First-principles data

compound  space group  case  functional  remark  result  lab value
monoclinic B4N3P  Cm  -  PBEsol  -  calculated Eg^dir 1.837 eV  -
trigonal CdZnO2  P3m1  at 5 GPa  HSE06  -  calculated Eg^dir 1.483 eV  -
rhombohedral NaLiTa2O6  R3  +1.5% uniaxial strain along [0001]  PBEsol  -  calculated energy gap 3.3 eV  -
hexagonal Ni3AgCuIn  P-6m2  at 10 GPa  r2SCAN  -  mean density of states in a window of roughly ±0.2 eV centred on EF 0.563 states/eV per atom  -
trigonal In2AlSb3  P3m1  -  r²SCAN+rVV10  -  softest optical mode frequency at q = 0 (negative if unstable) 31.45 cm-1  -
tetragonal Zn4GeSi3N8  P-4  +0.8% biaxial strain in the (110) plane  r2SCAN  doubtful  directionally averaged hole effective mass (harmonic mean) 1.356 m0  -
cubic KMnH3  Pm-3m  spins alternating (110) planes  PBEsol  -  volume 12 Å^3/atom  -
chalcopyrite copper indium selenide  -  +2% biaxial strain in the (001) plane  PET-OMat-S (machine-learned potential)  -  total energy per atom referenced to zero strain 3.267 meV atom⁻¹; average in-plane normal stress (+ tensile, − compressive) 1.024 GPa  -
zirconium disulphide (ZrS2)  -  nanosheet, -1.5% uniaxial strain along a shortest lattice vector  LDA  without LO-TO splitting  ω_max(Γ) 355 cm-1  -
cubic Sn5Ge3  P-43m  -2.4% biaxial strain in the (001) plane  PBE  -  mean density of states in a window of roughly ±0.2 eV centred on EF 0.070 states/eV per atom; total energy per atom referenced to zero strain 8.220 meV atom⁻¹; average in-plane normal stress (+ tensile, − compressive) -1.796 GPa  -
orthorhombic Ba2ZnSb2  Ibam  -  PBE  -  calculated energy gap 0.5 eV  -
rhombohedral Na3GdBr6  R3  +1.5% uniaxial strain along [0001]  PBE  -  volume 33 Å^3/atom  -
monoclinic Ga4PAsSb2  Cm  +0.8% biaxial strain in the (001) plane  PW91  -  volume 26 Å^3/atom  -
tetragonal HfCoNiSi2  I-4m2  +2.4% biaxial strain in the (001) plane  PBEsol  -  lattice strain perpendicular to the (001) planes -2.429 %  -
cubic KHgCl3  Pm-3m  at 1 GPa  PET-MAD-S 1.6 (machine-learned potential)  -  volume 28 Å^3/atom  -
FeAs2  Pnnm  -  PET-MAD-S 1.6 (machine-learned potential)  -  VRH shear modulus G 118.8 GPa; Young's modulus E in the Hill approximation 276.5 GPa; ν (Hill average) 0.163; aggregate compressional wave velocity VP 6.234 km/s; polycrystalline transverse sound velocity 3.955 km/s; Debye temperature from elastic constants 525.3 K  Debye temperature = 510 K (single crystal, calorimetric, specific heat)
ThCr2Si2-type barium iron arsenide  -  +1% uniaxial strain along [110]  PET-OMat-S (machine-learned potential)  -  volume 20 Å^3/atom  unstrained BaFe2As2 (I4/mmm): volume = 20.43 Å³/atom (293 K, diffraction)
trigonal MoSSe  P-3m1  -1.5% biaxial strain in the (0001) plane  HSE06@PBE  -  calculated energy gap 1.1 eV  MoSSe (P3m1): optical gap = 1.68 eV (film, 1 layer, photoluminescence)
tetragonal CaLaNi2O5  P4/mmm  -  r2SCAN  -  total magnetic moment per atom 0.0 μ_B/atom  -
tetragonal HfSnSi2O8  I-4m2  +2% biaxial strain in the (110) plane, other dimensions held  LDA  -  calculated energy gap 2.4 eV  -
trigonal WMoAl10  P312  -2% biaxial strain in the (0001) plane  PBE  -  volume 15 Å^3/atom  -
TiMo  Pm-3m  -  PBEsol  -  mean density of states in a window of roughly ±0.2 eV centred on EF 1.688 states/eV per atom; avg. Fermi velocity vF 4.241 10⁵ m/s; total-energy difference E − E_Cmmm 45.51 meV atom⁻¹  -
monoclinic ZnPbSn2O6  Cm  -  MACE-MPA-0+D3(BJ) (machine-learned potential)  -  VRH shear modulus G 25.20 GPa; Young's modulus E in the Hill approximation 65.36 GPa; ν (Hill average) 0.297; aggregate compressional wave velocity VP 3.716 km/s; polycrystalline transverse sound velocity 1.998 km/s; Debye temperature from elastic constants 263.9 K  -
orthorhombic TiMo2Co2Si3  Cmcm  -  LDA  -  calculated energy gap 0.0 eV  -
half-Heusler MnPtSn  F-43m  at 6 GPa  PW91  -  mean density of states in a window of roughly ±0.2 eV centred on EF 0.573 states/eV per atom; avg. Fermi velocity vF 5.097 10⁵ m/s; spin polarization ratio near the Fermi energy -13.26 %; highest spin moment of any atom 3.486 Bohr magnetons  MnPtSn (cubic half-Heusler, F-43m) at ambient pressure: ordered moment = 3.52 μB (for Mn, 2 K, powder neutron diffraction)
monoclinic TiTaVSi6  P2  -1% biaxial strain in the (001) plane  r2SCAN  -  a-axis length 4.615 Å; b-axis lattice constant 6.414 Å; c 4.689 Å; crystal density 6.149 g/cm3; mean NN distance 2.494 Å; shortest Ta nearest-neighbour distance 2.571 Å  -
CuTa2P3F3  Cm  -  r2SCAN  -  DOS(EF) 0.326 states/eV per atom  -
tetragonal Cu2TlTe2  I4/mmm  +1% biaxial strain in the (001) plane, other dimensions held  PBE  -  mean density of states in a window of roughly ±0.2 eV centred on EF 0.359 states/eV per atom; total energy per atom referenced to zero strain 0.977 meV atom⁻¹; average in-plane normal stress (+ tensile, − compressive) 0.708 GPa  -
cubic Nb6AlSb  Pm-3  +1.5% uniaxial strain along [111]  PBEsol  -  volume 18 Å^3/atom  -
rhombohedral lutetium orthoaluminate (LuAlO3)  R-3c  -  PBE0  -  calculated Eg^dir 7.715 eV  -
monoclinic GaB5N4P2  Cm  -  rev-vdW-DF2  -  mean distance between the gallium site and the 3 closest atoms 1.833 Å  -
monoclinic Ta5WN3  Cm  -  PBE  -  mean density of states in a window of roughly ±0.2 eV centred on EF 0.463 states/eV per atom  -